According to DFT-r2SCAN, tetragonal RuGa3 (space group P4_2/mnm, #136) has a volumetric mass density of 7.34 g cm⁻³, a formation energy with respect to competing phases of -69 meV per atom and an E_coh of 4.10 eV per atom.
Measurements on KFeO2 (Pbca) find a formation enthalpy of -691 kJ/mol (298 K, thermochemical tables). At the r2SCAN+U level, hexagonal KFeO2 (space group P6_322, #182) shows an E_form of -1.7 eV per atom.
According to DFT-r2SCAN, trigonal MgSn2F6 (space group P3m1, #156) has a r2SCAN electronic dielectric constant of 2.90.
At the r2SCAN+rVV10 level, triclinic NbSiCl8 (space group P-1, #2) shows a volumetric mass density of 2.42 g cm⁻³, a formation energy with respect to competing phases of 18 meV per atom and an E_coh of 3.75 eV per atom.
At the r2SCAN+U level, orthorhombic LaNiO2(OH) (space group Pmc2_1, #26) shows an average volume per atom of 11 A^3/atom.
According to r2SCAN+rVV10, orthorhombic RbGe2Cl5 (space group Ama2, #40) has a net magnetization of 0.0 μB/atom.
At the DFT-PBE level, tetragonal EuGd2O4Br (space group P4/mmm, #123) shows a maximum atomic magnetic moment μ_max of 6.73 Bohr magnetons, a saturation magnetization of 0.00 T and an energy gain of the FM state over the most stable alternative spin configuration of -8 meV per magnetic atom.
At the DFT-r2SCAN level, rhombohedral ZnFe2TcO6 (space group R3, #146) shows a volumetric mass density of 5.93 g cm⁻³, a formation energy with respect to competing phases of 39 meV per atom and an E_coh of 5.04 eV per atom.
According to r2SCAN+rVV10, tetragonal TlCl2 (space group I4/mcm, #140) has a theoretical band gap Eg of 2.2 eV.
According to DFT-r2SCAN, tetragonal Cu7Be4Zn3 (space group P4/mmm, #123) has a net magnetization of 0.0 μB/atom.
At the DFT-r2SCAN level, GdPS (space group Pnma) shows a volumetric mass density of 6.03 g cm⁻³, a formation energy with respect to competing phases of 25 meV per atom and an E_coh of 5.21 eV per atom.
At the DFT-r2SCAN level, cubic Ra2NiIrO6 (space group Fm-3m, #225) shows a net magnetization of 0.0 μB/atom.
At the HSEsol level, orthorhombic SrBiO2Br (space group Cmcm, #63) shows a net magnetization of 0.0 μB/atom.
At the DFT-r2SCAN level, monoclinic Ba2SrV2O8 (space group P2_1/m, #11) shows a net magnetization of 0.0 μB/atom.
At the DFT-r2SCAN level, orthorhombic KSrRuO4 (space group Cmcm, #63) shows a volumetric mass density of 5.01 g cm⁻³ and an E_coh of 4.81 eV per atom.
According to r2SCAN+U+rVV10, monoclinic MnO(OH) (space group Cm, #8) has a net magnetization of 0.0 μB/atom.